First-principles data

Crystal	Space group	Case	Functional	Remark	Result	experiment
Cd1 Lu5 O18 Sc5 Si1	#7	-	r²SCAN0	-	theoretical energy band gap 6.03 eV	-
Co3 Ru1 Ta2	#194	-	DFT (r2SCAN)	-	net spin moment 0.00 μ_B/atom	-
Be1 Mg1 O4 Pt1	#62	-	DFT (r2SCAN)	-	E_form -1.99 eV/atom	-
CsErS2	R-3m	-	DFT (r2SCAN)	-	E_form -2.14 eV/atom	-
Ir1 La2	#62	-	revTPSS	-	net spin moment 0.00 μ_B/atom	-
Au1 Hf2 Pd5	#123	-	DFT (r2SCAN)	-	G-modulus 36 GPa; E 102 GPa	-
Hf2NiSb2	I-42d	-	r²SCAN+rVV10	-	theoretical energy band gap 0.00 eV	-
Mn1 Ni1 O3	#12	-	r²SCAN+U	-	theoretical energy band gap 1.31 eV	Mn1 Ni1 O3 (rhombohedral, R-3): band gap = 2.2 eV (nanostructure, UV-visible absorption)
Gd1 Hf1 K1 O4	#62	-	DFT (r2SCAN)	-	density ρ 7.18 g/cm^3; decomposition energy ΔEd (compound minus competing phases) 21 meV/atom; cohesive energy of the solid 6.55 eV/atom	-
Be8 In1 Mg7 S16	#1	-	r²SCANh	-	mean atomic volume 18.4 A^3/atom	-
Ag1 Se2 Tl1	#63	-	DFT (r2SCAN)	-	density ρ 7.08 g/cm^3; decomposition energy ΔEd (compound minus competing phases) 153 meV/atom; cohesive energy of the solid 2.60 eV/atom; Fermi-level density of states 0.46 per eV per atom	-
Cd3 Ge1 Mg1 S6	#9	-	hybrid DFT (HSE06)	-	theoretical direct gap Eg^dir 2.75 eV; theoretical energy gap including spin-orbit interaction 2.75 eV; density ρ 4.03 g/cm^3; decomposition energy ΔEd (compound minus competing phases) 28 meV/atom	-
L21 Co2MnSi(100) surface	-	-	DFT (r2SCAN)	-	surface energy γ 2.63 J m⁻²	-
Cu2 Ge1 S2 Te2 Zn1	#1	-	r²SCAN+rVV10	-	density ρ 5.46 g/cm^3; decomposition energy ΔEd (compound minus competing phases) 54 meV/atom; cohesive energy of the solid 3.48 eV/atom	-
Ge1 Hf1(010) surface	#63	slab: large	the study of adsorption in HSE06 (starting from r²SCAN's structures)	-	DFT-HSE06 adsorption energy of atomic hydrogen 0.33 eV	-
Bi3 O16 Sn1 Ta3 W1	#2	-	hybrid DFT (HSE06)	-	theoretical energy band gap 3.11 eV	-
Mg2 O5 W1	#63	-	hybrid DFT (HSE06)	-	theoretical energy band gap 3.91 eV	-
P3 Ti2	#194	-	DFT (r2SCAN)	-	net spin moment 0.00 μ_B/atom	-
Mo2 Na2 Nb4 O17	#150	-	hybrid DFT (HSE06)	-	theoretical direct gap Eg^dir 3.61 eV; theoretical energy gap including spin-orbit interaction 3.57 eV; density ρ 4.03 g/cm^3; decomposition energy ΔEd (compound minus competing phases) 13 meV/atom	-
Ca2 Ni1 Si3	#59	-	DFT (PBEsol)	-	G-modulus 49 GPa; E 121 GPa	-
F48 Mn16 Sr7 Zn1	#157	-	DFT (r2SCAN)	the magnetic order is undecided	net spin moment 0.56 μ_B/atom	-
Ca1 Ni1 O6 Sm2	#14	-	DFT (r2SCAN)	-	density ρ 6.74 g/cm^3; decomposition energy ΔEd (compound minus competing phases) 34 meV/atom	-
Ti2In5	P4/mbm	-	DFT (r2SCAN)	-	E_form -0.25 eV/atom	-
Cu11O3	I-4m2	-	DFT (r2SCAN)	-	mean atomic volume 12.0 A^3/atom	-
Br8 Cl6 H8 N2 S20 Th1 W6	#2	-	HSE06+D3	-	theoretical energy band gap 3.03 eV	-
Ba3 Hf4 O12 Sr1	#229	neutral O vacancy (VO)	DFT (r2SCAN)	-	total magnetic moment change ΔM upon vacancy formation 0.00 Bohr magnetons	-
As1 O5 V1(210) surface	#14	-	r²SCAN+rVV10	-	surface energy γ 0.78 J m⁻²	-
Al4 As13 Cs6 Ga13 Si4(111) surface	#216	-	r²SCAN+rVV10	-	surface energy γ 0.60 J m⁻²	-
Ca2 H2 Mg3 O8 Si2	#14	-	hybrid DFT (HSE06)	-	theoretical energy band gap 6.03 eV	-
H1 N3 Ni1 O9	#7	scheme: MBD-FI, parts: layers	HSE06 without dispersion (on r²SCAN+U+rVV10's structures)	-	exfoliation energy per unit area from dispersion-uncorrected HSE06 -3.0 meV Å⁻²	-
MnSc3AlHf2Nb5O24	P-1	-	DFT (r2SCAN)	-	density ρ 5.74 g/cm^3; decomposition energy ΔEd (compound minus competing phases) 27 meV/atom; cohesive energy of the solid 6.90 eV/atom	-
Ni1 O3 Pt1(11-20) surface	#161	on: cation	r²SCAN+U	-	NH3 adsorption energy (ΔE_ads) at a cationic metal or metalloid center -2.48 eV	-